First-principles data

PBE predicts that NiPt3GeSi3 (space group Pm, no. 6) (ε_biax = -2.4% in the (010) plane) has a N(E) within ~0.2 eV of E_F of 0.289 states/eV per atom, an E(ε) − E(0) of 12.69 meV atom⁻¹ and an average in-plane stress (σ_xx + σ_yy)/2 (tensile > 0) of -5.933 GPa.
PBEsol predicts that ScTiN2 (space group P3m1, no. 156) has a unit-cell parameter a of 3.055 Å, a c of 15.00 Å, a density of 4.965 g/cm3 and an average nearest-neighbor distance of 2.146 Å.
GFN1-xTB (tight binding) gives In6As3SbP2 (space group P31m, no. 157) (-3% [0001] uniaxial strain) an E(ε) − E(0) of 5.883 meV atom⁻¹ and a uniaxial stress (tension positive) of -2.152 GPa.
PBE predicts that LaNi2Ge2 (space group I4/mmm, no. 139) (+1% [001] uniaxial strain) has a theoretical bandgap energy of 0.00 eV. When unstrained LaNi2Ge2 (I4/mmm) is measured, the band gap is 0 eV (a metal, no gap).